Computed values

When Al₂B₃P₅ (010) (Cm, No. 8) (thickness t = 6.8 Å) is calculated with HSE06@PBE, the calculated Eg^dir is 1.577 eV. We ran PET-OMat-S (machine-learned potential) on a Te dopant on a P site in gallium phosphide (GaP) (1 in every 16 substituted) and found that its substitutional energy is 0.71 eV. We ran PBEsol on a Br dopant on a S site (site 2 of 2) in ordered CdS₀.₇₅Se₀.₂₅ (R3̄m, No. 166) (1 in every 12 substituted) and found that its density of states N(E) averaged over approximately EF ± 0.4 eV is 0.065 states/eV per atom. We ran RPBE on rutile vanadium dioxide (100) (thickness t = 11.3 Å) (remark: doubtful: it includes the strain energy of another functional's geometry) and found that its surface formation energy is 0.12 J/m^2. We ran LDA (VWN) on a sheet of TaS2 (R-3m) (3 layers) (remark: doubtful: it includes the strain energy of another functional's geometry) and found that its energy of cleavage is 0.26 J/m^2. We ran PBE+D3(BJ) on a two-dimensional structure of ordered AlTe₀.₅Se₀.₅ (R3m, No. 160) (1-layer-thick film) and found that its energy of cleavage is 0.29 J/m^2. We ran PBEsol on ordered Cs₀.₅Rb₀.₅O (100) (Imm2, No. 44) (thickness t = 4.2 Å) and found that its surface formation energy is 0.32 J/m^2. We ran optB88-vdW on beta-TaNO (P2₁/c, No. 14) and found that its calculated band gap is 1.93 eV. As measured, TaNO (P21/c) has a band gap of 2.4 eV (powder, diffuse reflectance).